Calculations on fluorite-type AuIn₂ with BLYP yield a bulk modulus B of 33 GPa.

Experiment gives YVO4 (I41/amd) a highest zone-centre phonon of 890 cm⁻¹ (spontaneous Raman). With r2SCAN, we obtain for YVO₄ (I4₁/amd) (remark: without LO-TO splitting) a highest phonon wavenumber at q = 0 (without LO–TO splitting) of 914 cm-1.

Calculations on Heusler LiPd₂Ge with r2SCAN0 yield an atomic volume of 13.4 Å^3/atom.

Calculations on B20 RuGe (P2₁3) with rVV10 yield an E_form of -0.17 eV atom⁻¹.